Simulation summary

formula & space group & method & volume per atom [Å^3/atom] & experiment \\
\hline
Ta2V3B4P3 & P-6m2 & r2SCAN & 11 & - \\
Cs₃CuO₃ & P-1, #2 & r2SCAN & 23 & - \\
NaLaO₂ & Pmmn, #59 & r2SCAN & 16 & - \\
LiTeO₂Br & P2₁/m, #11 & r²SCAN+rVV10 & 17 & - \\
PmMg9Cd6Bi11 & Pm & r2SCAN & 31 & - \\
AuPO₃ & Ima2, #46 & HSE06 & 21 & - \\
cotunnite HfO₂ & - & PBE & 10 & HfO2 (P21/c): volume = 11.53 Å³/atom (diffraction) \\
EuCuSeF & P4/nmm, #129 & r2SCAN & 18 & volume = 18.14 Å³/atom (diffraction) \\
KBaGdWO₆ & F-43m, #216 & r²SCAN+rVV10 & 15 & - \\
LiAuF₄ & P4/mcc, #124 & r2SCAN & 16 & LiAuF4 (C2/c): volume = 12.22 Å³/atom (diffraction) \\
CaNi₂Si₂ & I4/mmm, #139 & r2SCAN & 15 & - \\
Nb₂RuSi & Cmmm, #65 & r2SCAN & 16 & - \\